Simulation summary

Q: What does r²SCAN give for Cl$_4$Cs$_2$RbTl in I4/mmm, #139 (uniaxially strained by -1% along [001])?
A: The cell volume per atom is 38.7 Å³ per atom.

Task: estimate the PET-OMat-S (machine-learned potential) result for NiRu$_2$Sc$_3$ in Cmmm, #65.
Answer: Voigt–Reuss–Hill shear modulus 52.05 GPa, Young's modulus E in the Hill approximation 137.5 GPa, Poisson's ratio (Voigt–Reuss–Hill average) 0.321, longitudinal wave speed c$_L$ in a polycrystal 5.420 km s⁻¹, transverse elastic wave velocity in the polycrystal 2.784 km s⁻¹ and elastic-constant Debye temperature T$_D$ 366.1 K

Q: What does PBEsol give for LuLi2GaS4 in I-4?
A: The frequency of the lowest Γ-point optical mode (negative values denote imaginary frequencies) is 83.92 cm^-1, the average ε$_∞$ is 4.710, the orientationally averaged refractive index in the long-wavelength limit is 2.170 and the n$_e$ − n$_o$ is 0.058.

Task: estimate the MACE-MPA-0 (machine-learned potential) result for BaCrF$_6$ in R$\bar{3}$m, #166 (under biaxial strain of +1% in the (0001) plane) (remark: without LO-TO splitting).
Answer: maximum zone-center phonon frequency (no LO-TO splitting) 542 cm^-1

Task: estimate the r²SCAN result for Ni$_2$P in I4/mcm, #140 (under 8 GPa).
Answer: unit cell dimension a 5.065 Å, unit cell dimension c 5.060 Å, calculated density 7.593 g/cc, average nearest-neighbor distance 2.249 Å and ⟨d$_{NN}$⟩ (P site, 10-fold coordination) 2.305 Å
In the lab, Ni2P (hexagonal, P-62m) at ambient pressure shows a density of 7.33 g/cm³.

Q: What does PBEsol give for NaSr2InI4Br2 in P1?
A: The ΔH$_f$ is -1.61 eV per atom.

Task: estimate the LDA result for AuCuRb$_2$Se$_2$ in C2/m, #12 (uniaxially strained by -1% along [001]).
Answer: calculated minimum vertical band gap 1.287 eV

Task: estimate the TASK result for S$_3$SeSn$_2$Zn$_2$ in P3m1, #156.
Answer: electron band mass 0.65 m0

Task: estimate the PET-OMAD-S (machine-learned potential) result for wurtzite GaP in P63mc (+3.6% biaxial strain in the (10-10) plane, other dimensions held).
Answer: E$_{strained}$ − E$_{unstrained}$ 28.69 meV/atom and average in-plane stress (tensile positive) 5.869 GPa

Task: estimate the LAK result for ScInN2 in P3m1.
Answer: ΔH$_f$ -1.02 eV per atom

Task: estimate the TASK result for Nb$_2$V in P$\bar{3}$m1, #164.
Answer: calculated electronic band gap 0.00 eV

Q: What does r²SCAN give for Cu$_3$S$_4$Zr in I$\bar{4}$2m, #121?
A: The ΔH$_f$ is -0.80 eV per atom.

Q: What does PBEsol give for rhombohedral BaO$_3$Ti in R3m, #160 (under 16 GPa) (remark: without LO-TO splitting)?
A: The maximum zone-center phonon frequency (no LO-TO splitting) is 533 cm^-1.
In experiments on BaO3Ti (R3m) at ambient pressure, the highest zone-centre phonon is 522 cm⁻¹ (single crystal, Raman scattering).

Q: What does r2SCAN-L give for PtMn in Pm-3m (on the lattice of NiMn)?
A: The net spin moment is 2.17 μ_B/atom.

Task: estimate the r²SCAN result for V$_5$W$_3$ in Cmmm, #65.
Answer: ρ(300 K) 15.7 μΩ-cm

Task: estimate the PBEsol+DMFT result for Ni$_2$O$_4$Si spinel.
Answer: max. long-lived d moment (PM state) 1.877 μB and maximum equal-time d-shell moment 1.909 μB